DFT results

TPSS gives tetragonal MgZn2Se3 (I-4m2) a computed smallest valence-to-conduction band gap at the same k-point of 1.904 eV.

HSE06@PBE predicts that MgAl2O4 spinel (Fd-3m) has a computed smallest valence-to-conduction band gap at the same k-point of 7.058 eV.

SCC-DFTB (tight binding) gives beta-tin Si an electronic density of states near the Fermi level (within about 0.2 eV) of 0.405 states/eV per atom, an average band velocity magnitude at EF of 10.81 10⁵ m/s and a total energy with respect to the diamond structure of 410.9 meV per atom.

DFT (PBEsol) predicts that trigonal ordered In0.5Ga0.5N (P3m1) (-2% equibiaxial strain in (0001)) has a cell parameter a of 3.284 Å, a lattice parameter c of 5.559 Å, a density ρ of 6.799 g/cm3, a mean NN distance of 1.979 Å, a minimum first-shell distance around In of 2.085 Å and a longest In bond length in the first coordination shell of 2.156 Å.

GFN1-xTB (tight binding) predicts that zinc-blende GaAs (F-43m) (at 6 GPa) has a volume per atom of 22.1 Å³/atom. When GaAs (F-43m) at ambient pressure is measured, the volume is 22.59 Å³/atom (diffraction).

DFT (PBEsol) gives rhombohedral Ca2PI (R-3m) (-2.4% equibiaxial strain in (11-20)) (remark: without LO-TO splitting) a highest-frequency Γ mode without LO–TO splitting of 277 1/cm.

HSEsol gives tetragonal ordered Hf0.5Zr0.5VN2 (P4/mmm) a total magnetic moment per atom of 0.52 Bohr magnetons per atom.

DFT (PBE) gives antifluorite Na2Te (uniaxial [110] strain of +1.6%, laterally clamped) a computed smallest valence-to-conduction band gap at the same k-point of 1.803 eV.